tetragonal triuranium silicide
functional: mBEEF
calculated band gap: 0.00 eV
experiment: band gap 0 eV (metallic, no gap)

ZnSe (space group R3m), +1.5% biaxial strain in the (0001) plane
functional: DFT (PBEsol)
calculated smallest direct gap: 1.132 eV
experiment: unstrained ZnSe (F-43m): band gap 2.58 eV (298 K, direct)

α-tetrafluoromethane, at 8 GPa
functional: HSE06+D3
calculated band gap: 12.97 eV

MoNi2Ag (space group P4/mmm, no. 123)
functional: LAK
density of states within about 0.2 eV of the Fermi level: 0.661 states/eV per atom
mean Fermi velocity: 4.338 10⁵ m/s

Rb3K2LiSb2 (space group R-3m)
functional: hybrid DFT (HSE06)
calculated smallest direct gap: 1.329 eV
hole mass (harmonic mean over directions): 1.209 m_e
shear modulus (Hill average): 5.92 GPa
Young's modulus (Hill average): 15.40 GPa
elastic constant C11: 27.60 GPa
elastic constant C12: 9.80 GPa

BiS2 (bismuth disulfide) (space group C2/m, no. 12)
functional: r²SCAN0
calculated smallest direct gap: 2.752 eV

SrMoF6 (space group C2/m)
functional: BLYP
density of states within about 0.2 eV of the Fermi level: 0.812 states/eV per atom
spin polarisation near the Fermi level: 100 %
largest spin moment on one atom: 1.544 μB

Ti2In (space group Cmcm)
functional: MACE-MPA-0 (machine-learned potential)
lowest optical phonon at the zone centre (negative if imaginary): 44.48 cm⁻¹

P4Se2S3 (space group C2/c), on the lattice of As4Se2S3
functional: r²SCAN-L
calculated band gap: 0.77 eV

MnAgIn2Te4 (space group I-42m, no. 121), +1.5% biaxial strain in the (001) plane
functional: DFT (PBEsol)
density of states within about 0.2 eV of the Fermi level: 0.355 states/eV per atom
spin polarisation near the Fermi level: -72.99 %
largest spin moment on one atom: 3.950 μB
energy relative to the unstrained cell: 1.310 meV/atom
mean in-plane stress, positive in tension: 0.419 GPa

Sr3Nb2O8 (space group R-3m, no. 166)
functional: DFT (PBEsol)
electron effective mass: 0.43 m_e

HgSbAs (space group P3m1, no. 156)
functional: DFT (r2SCAN)
bulk modulus: 15 GPa

TiPt3Se6Te2 (space group P3m1, no. 156)
functional: r²SCAN+D3(BJ)
volume: 22.4 Å³/atom

V4WC4P (space group R-3m)
functional: DFT-LDA
density of states within about 0.2 eV of the Fermi level: 0.695 states/eV per atom

Sc5TiZn6 (space group Immm, no. 71)
functional: DFT (r2SCAN)
formation energy: -0.38 eV/atom

Ta (space group Im-3m), +2.25% shear strain between [001] and [110]
functional: hybrid DFT (HSE06)
density of states within about 0.2 eV of the Fermi level: 1.080 states/eV per atom
mean Fermi velocity: 7.018 10⁵ m/s

KClF6 (space group R-3m, no. 166)
functional: DFT (PBEsol)
hole mass (harmonic mean over directions): 4.582 m_e
elastic constant C11: 27.85 GPa
elastic constant C12: 12.92 GPa
elastic constant C13: 5.29 GPa
elastic constant C33: 35.57 GPa

Ge2Sb2Se5 (space group Cm, no. 8), +1% uniaxial strain along [100]
functional: GW (G0W0 from HSE06)
calculated band gap: 0.29 eV

CaTiH5 (space group Imma)
functional: SevenNet-0 (machine-learned potential)
remark: doubtful: it relaxed to a cell whose proportions differ from the given one's by over 8%
volume: 10.9 Å³/atom

In2Te2S3 (space group C2/m)
functional: optB86b-vdW
hole mass (harmonic mean over directions): 0.240 m_e

LiScNiSi (space group F-43m, no. 216)
functional: DFT-LDA
electron effective mass: 0.97 m_e

Hg3SeTe2 (space group I-4m2), +2.4% shear strain between [100] and [001]
functional: DFT (PBEsol)
mean distance to the nearest neighbour: 2.748 Å
shortest distance from Te to its first shell of neighbours: 2.802 Å
longest distance from Te to its first shell of neighbours: 2.819 Å

CaZrIrAl (space group F-43m, no. 216)
functional: DFT (r2SCAN)
density: 8.021 g/cm³
mean distance to the nearest neighbour: 2.867 Å
lattice constant a: 6.621 Å
mean distance from the Ca site to its 8 nearest neighbours: 2.867 Å

CsAgCdSe2 (space group I-4m2)
functional: mTASK
calculated band gap: 2.29 eV

rock-salt indium monotelluride
functional: hybrid DFT (HSE06)
volume: 29.9 Å³/atom
experiment: volume 29.22 Å³/atom (diffraction)

Sr2VSe4 (space group I4/mmm)
functional: hybrid DFT (HSE06)
magnetic moment: 0.14 μB/atom

CuInSe2 (copper indium diselenide) (space group Cmmm, no. 65), P2/m order with 67% unlike pairs
functional: hybrid DFT (HSE06)
remark: doubtful: it includes the strain energy of another functional's geometry
energy relative to the R-3m order: 30.98 meV/atom

ordered BaAuAs0.5Sb0.5 (space group P-6m2, no. 187)
functional: MACE-MPA-0 (machine-learned potential)
shear modulus (Hill average): 28.32 GPa
Young's modulus (Hill average): 71.06 GPa
Poisson's ratio (Hill average): 0.255
longitudinal speed of sound in a polycrystal: 3.278 km/s
transverse speed of sound in a polycrystal: 1.880 km/s
elastic Debye temperature: 200.3 K

Mn3Si (trimanganese silicide) (space group Pm-3n, no. 223), at 2 GPa
functional: HISS
remark: doubtful
volume: 15.6 Å³/atom
experiment: Mn3Si (Fm-3m) at ambient pressure: volume 11.67 Å³/atom (diffraction)

ordered Sn0.5Si6.5Pb (space group P-42m, no. 111), +1.2% biaxial strain in the (001) plane
functional: DFT (r2SCAN)
strain normal to the (001) plane: -0.953 %

LaNiSb2 (space group P4/nmm, no. 129)
functional: optB88-vdW
remark: doubtful: it includes the strain energy of another functional's geometry
formation energy: -0.71 eV/atom

PbCdSTe (space group R3m, no. 160), at 1.5 GPa
functional: DFT (PBEsol)
volume: 25.6 Å³/atom